Within PBEsol, Cs2Nb2I3Br3 (#38) is found to have a computed smallest direct gap of 0.873 eV. Ag2S (#224) was studied in LDA, where its computed smallest direct gap equals 1.753 eV. Experiment gives Ag2S (low-temperature monoclinic, P21/c) a band gap of 1.0 eV (298 K). Rb4PtPdF12 (R-3m) was studied in rev-vdW-DF2, where its computed smallest direct gap equals 1.584 eV. Within GFN1-xTB (tight binding), W4S4Se3Te (Pm) (remark: doubtful: it relaxed to a cell whose proportions differ from the given one's by over 8%) is found to have a computed smallest direct gap of 1.473 eV. Within B3LYP, AgLaNb2O7 (I-4m2) (at 10 GPa) is found to have a computed smallest direct gap of 1.998 eV. Within HSE06@PBE, ordered Ge0.5Si0.5O2 (#8) ((100) biaxial strain, ε = -1%) is found to have a computed smallest direct gap of 6.259 eV. Sb2SeTe2 (#160) ((0001) biaxial strain, ε = +1.6%) was studied in HSE06@PBE (remark: doubtful: the gap is so narrow that the bands may be crossed or inverted), where its computed smallest direct gap equals 0.107 eV. When unstrained Sb2SeTe2 (alloy, R-3m) is measured, the band gap is 0.24 eV (300 K, infrared transmission). Mg2AsI (#160) was studied in GW (G₀W₀@PBE), where its computed smallest direct gap equals 1.728 eV. KNbO3 (#38) (uniaxially strained by -1% along [100]) was studied in HSE06@PBE, where its computed smallest direct gap equals 5.044 eV. Within HSE06, Lu2Zr2O7 pyrochlore is found to have a computed smallest direct gap of 3.950 eV. Within LDA, Sb4Se3SI4 (#6) (uniaxially strained by -1% along [100]) is found to have a computed smallest direct gap of 1.276 eV. BaSrTi2O6 (#38) (+3.6% [010]/[001] shear strain) was studied in HSE06, where its computed smallest direct gap equals 3.888 eV. Experiment gives BaSrTi2O6 (alloy, Pm-3m) a smallest direct gap of 3.96 eV (film, optical transmittance). Within GW (G₀W₀@PBE), RbNaH2O2 (Pm) (-1% uniaxial strain along [001]) is found to have a computed smallest direct gap of 5.266 eV. ordered MoSe1.5Te0.5 (#156) (biaxially strained by +1.5% in the (0001) plane, cell otherwise fixed) was studied in HSE06@PBE, where its computed smallest direct gap equals 1.517 eV. Measurements on MoSe1.5Te0.5 (alloy, P63/mmc) find an optical gap of 1.42 eV (1 layer, photoluminescence peak). Within HSE06@PBE, CdSnO2 (#99) is found to have a computed smallest direct gap of 1.446 eV. Si2GeO6 (#21) ((100) biaxial strain, ε = -1.5%) was studied in PBE0@PBE, where its computed smallest direct gap equals 7.295 eV. Within PBEsol, Y2O3 (#167) is found to have a computed smallest direct gap of 4.568 eV. Measurements on Y2O3 (Ia-3) find a band gap of 5.6 eV (approximate value). Within HSE06@PBE, ZnAl6SiN8 (Pm) (-1.5% biaxial strain in the (010) plane) is found to have a computed smallest direct gap of 5.304 eV. TiO2 (P21/c) (on the lattice of HfO2) was studied in PBE0, where its computed smallest direct gap equals 4.913 eV. Experimentally, unstrained TiO2 (anatase, I41/amd) has a smallest direct gap of 3.5 eV. A 2D form of ordered W0.5Mo0.5Se2 (+3% equibiaxial in-plane strain) was studied in HSE06@PBE, where its computed smallest direct gap equals 1.835 eV. monoclinic NaOH (uniaxially strained by +3% along [010]) was studied in HSE06, where its computed smallest direct gap equals 4.807 eV. Within mBJ, boehmite (HAlO2) (#36) ((010) biaxial strain, ε = +1.6%) is found to have a computed smallest direct gap of 7.588 eV. Within HSE06@PBE, HfSnSi2O8 (#119) ((110) biaxial strain, ε = +3%) is found to have a computed smallest direct gap of 3.966 eV. Within PBE, Cs2Pt3S2Se2 (Fmm2) (+1% biaxial strain in the (001) plane) is found to have a computed smallest direct gap of 1.490 eV. Within GW (G₀W₀@PBE), KMgF3 fluoroperovskite (biaxially strained by +3.6% in the (001) plane, cell otherwise fixed) is found to have a computed smallest direct gap of 10.84 eV. Within PBEsol, AgSbS2 (R3m) is found to have a computed smallest direct gap of 0.979 eV. Experiment gives AgSbS2 (miargyrite, monoclinic, Cc) a band gap of 1.72 eV (powder, diffuse reflectance spectroscopy). Within HSE06, Sn2Ge2Se3Te (Pm) is found to have a computed smallest direct gap of 0.979 eV. NaMg4LaSb4 (#10) (in the NaMg4LaBi4 lattice) was studied in LDA, where its computed smallest direct gap equals 0.557 eV. Within PBEsol, Lu2ScAlO6 (#148) (+0.75% [1-100]/[0001] shear strain) is found to have a computed smallest direct gap of 4.183 eV. Within HSE06@PBE, β-NaS (P63/mmc) (+2% biaxial strain in the (0001) plane) is found to have a computed smallest direct gap of 2.389 eV. Within PBE, YGaN2 (R-3m) is found to have a computed smallest direct gap of 1.977 eV. Within PBE, RbLiH2O2 (Pm) is found to have a computed smallest direct gap of 3.095 eV.